[DFT (PBEsol)] WPI, freestanding sheet (remark: without LO-TO splitting): top zone-centre optical mode = 307 cm-1
[DFT (PBE)] cubic boron nitride, -2.4% axial strain in the [110] direction (remark: without LO-TO splitting): top zone-centre optical mode = 1085 cm-1 [expt.: unstrained BN (zinc blende (cubic), F-43m): highest zone-centre phonon = 1056 cm⁻¹ (Raman scattering)]
[PW91] auricupride (Cu3Au), keeping the PdCu3 lattice (remark: without LO-TO splitting): top zone-centre optical mode = 261 cm-1
[PET-OMat-S (machine-learned potential)] CuAu-ordered In0.5Ga0.5P in P-4m2, +1.5% axial strain in the [110] direction (remark: without LO-TO splitting): top zone-centre optical mode = 322 cm-1 [expt.: unstrained In0.5Ga0.5P (alloy, F-43m): highest zone-centre phonon = 372 cm⁻¹ (infrared transmission)]
[PET-OMat-S+D3(BJ) (machine-learned potential)] ordered AlSe0.5S0.5 in P-6m2 (remark: without LO-TO splitting): top zone-centre optical mode = 476 cm-1
[DFT-LDA] trigonal tellurium in P3_221, -3% axial strain in the [1-100] direction (remark: without LO-TO splitting): top zone-centre optical mode = 124 cm-1 [expt.: unstrained Te (hexagonal (trigonal) tellurium, P3121): highest zone-centre phonon = 141.1 cm⁻¹ (Raman)]
[SevenNet-l3i5 (machine-learned potential)] ordered CdHf0.5Zr0.5O3 in P4/mmm (remark: without LO-TO splitting): top zone-centre optical mode = 801 cm-1
[DFT (PBEsol)] sodium beryllium antimonide NaBeSb in P6_3/mmc, -2.4% equibiaxial strain in (0001), other strain components zero (remark: without LO-TO splitting): top zone-centre optical mode = 589 cm-1
[PET-OMat-S (machine-learned potential)] zirconium tungsten carbide Zr2WC in P6_3/mmc (remark: without LO-TO splitting): top zone-centre optical mode = 580 cm-1
[MACE-MPA-0 (machine-learned potential)] cooperite (platinum monosulfide) (remark: without LO-TO splitting): top zone-centre optical mode = 393 cm-1
[DFT (PBE)] platinum telluride Pt3Te2, freestanding sheet, -1% equibiaxial in-plane strain (remark: without LO-TO splitting): top zone-centre optical mode = 188 cm-1
[DFT-LDA] NiAs-type CuSn, -4.5% axial strain in the [0001] direction (remark: without LO-TO splitting): top zone-centre optical mode = 320 cm-1
[PET-OMAD-S (machine-learned potential)] BaFCl in F-43m (remark: without LO-TO splitting): top zone-centre optical mode = 198 cm-1
[PET-OMAD-S (machine-learned potential)] rock salt lanthanum phosphide (remark: without LO-TO splitting): top zone-centre optical mode = 146 cm-1
[DFT (PBE)] TiSTe, freestanding sheet, +1% equibiaxial in-plane strain (remark: without LO-TO splitting): top zone-centre optical mode = 336 cm-1
[PET-OMat-S+D3(BJ) (machine-learned potential)] Bi2Te3, sheet, -1% biaxial strain in its plane (remark: without LO-TO splitting): top zone-centre optical mode = 152 cm-1
[DFT-LDA] hcp cadmium metal, at p = 4 GPa (remark: without LO-TO splitting): top zone-centre optical mode = 132 cm-1
[DFT (PBE)] TaS2, sheet (remark: without LO-TO splitting): top zone-centre optical mode = 386 cm-1
[MACE-MPA-0 (machine-learned potential)] ZrHfSnSrO6 in R3m (remark: without LO-TO splitting): top zone-centre optical mode = 781 cm-1
[Stillinger-Weber (force field)] cadmoselite (cadmium selenide), -1.5% axial strain in the [11-20] direction (remark: without LO-TO splitting): top zone-centre optical mode = 262 cm-1
[DFT (PBE)] carbon, freestanding sheet (remark: without LO-TO splitting): top zone-centre optical mode = 1572 cm-1
[DFT (PBEsol)] ordered Sc0.6In0.4N in I4/mmm, (001) biaxial strain, ε = -1% (remark: without LO-TO splitting): top zone-centre optical mode = 612 cm-1
[PET-OMat-S (machine-learned potential)] MoSi2-type Au2Al in I4/mmm (remark: without LO-TO splitting): top zone-centre optical mode = 182 cm-1
[DFT (PBEsol)] β-Sn3N4 in P63/m (remark: without LO-TO splitting): top zone-centre optical mode = 761 cm-1
[MACE-MPA-0 (machine-learned potential)] CuAu-ordered In0.5Ga0.5Sb, [100], [001] shear strain component = +3.6% (remark: without LO-TO splitting): top zone-centre optical mode = 194 cm-1
[DFT (PBEsol)] intermetallic RuPt in P4/mmm, (001) biaxial strain, ε = -0.8% (remark: without LO-TO splitting): top zone-centre optical mode = 214 cm-1
[PET-OMat-S (machine-learned potential)] InAlSb2 in R3m (remark: without LO-TO splitting): top zone-centre optical mode = 295 cm-1
[DFT (PBEsol)] intermetallic LiCu2 in P-3m1, keeping the LiAg2 lattice (remark: without LO-TO splitting): top zone-centre optical mode = 181 cm-1
[MACE-MPA-0 (machine-learned potential)] K2MgO2 in Immm (remark: without LO-TO splitting): top zone-centre optical mode = 457 cm-1
[DFT (PBE)] GeHfO4 in P-42_1m (remark: without LO-TO splitting): top zone-centre optical mode = 779 cm-1
[MACE-MPA-0 (machine-learned potential)] rock salt silver(I) chloride, (111) biaxial strain, ε = +0.8% (remark: without LO-TO splitting): top zone-centre optical mode = 87 cm-1 [expt.: unstrained AgCl (Fm-3m): highest zone-centre phonon = 119 cm⁻¹ (25 K, far-infrared reflection)]
[r2SCAN meta-GGA] KYS2 in R-3m (remark: without LO-TO splitting): top zone-centre optical mode = 274 cm-1